Computed values

* B2 MgAu, -2.4% [001] uniaxial strain: PET-OMat-S (machine-learned potential) (remark: without LO-TO splitting) top zone-centre optical mode 192 1/cm
* AlB2-type TiB2 (P6/mmm, #191), biaxial ε_∥ = -1.5%, (0001) plane: RPBE V/N 8.5 Å³ per atom [lab value: unstrained TiB2 (P6/mmm): volume 8.55 Å³/atom (diffraction)]
* AlInSe2 (I4/mcm, #140): PBEsol mass density 5.222 g cm⁻³, mean distance to the closest neighbouring atom 2.770 angstrom, lattice constant a 7.611 angstrom, lattice parameter c 6.582 angstrom, mean Al-site bond distance (CN = 10) 3.235 angstrom
* GaBP2 (R3m, #160): PBEsol on HSE06 bands + SOC isotropic average of the electron mobility at T = 300 K 487.9 cm² V⁻¹ s⁻¹, electron mobility (⊥ c, 300 K) 454.4 cm² V⁻¹ s⁻¹, μ_e along c at 300 K 554.8 cm² V⁻¹ s⁻¹, directionally averaged hole mobility at 300 K 566.6 cm² V⁻¹ s⁻¹, hole mobility perpendicular to the c axis at 300 K 725.5 cm² V⁻¹ s⁻¹, hole mobility along the c axis at 300 K 249.0 cm² V⁻¹ s⁻¹
* BN (P-6m2, #187), biaxial ε_∥ = -1.5%, (0001) plane: rev-vdW-DF2 perpendicular strain ε_⊥ along the (0001) normal -0.084 %
* α-Ti, under biaxial strain of +1.6% in the (0001) plane, other dimensions fixed: r2SCAN electronic DOS in a window of about ±0.2 eV centered on the Fermi energy 0.930 states/eV per atom, ⟨v_F⟩ 3.122 10⁵ m/s, free-carrier plasma energy averaged over all directions 3.858 eV, in-plane Drude plasma frequency 3.843 eV, free-carrier plasma energy in the c direction 3.889 eV, product of resistivity and electron mean free path, averaged over directions 12.19 10⁻¹⁶ Ω m² [lab value: unstrained Ti (P63/mmc): plasma energy 2.52 eV (Drude fit by eye to infrared optical constants)]
* Nb2W2C3 (I4/mmm): PBEsol lattice constant a 4.339 angstrom, lattice parameter c 8.752 angstrom, mass density 11.88 g cm⁻³, mean distance to the closest neighbouring atom 2.126 angstrom
* B2 ScAg: PET-OMAD-S (machine-learned potential) bulk modulus 86 GPa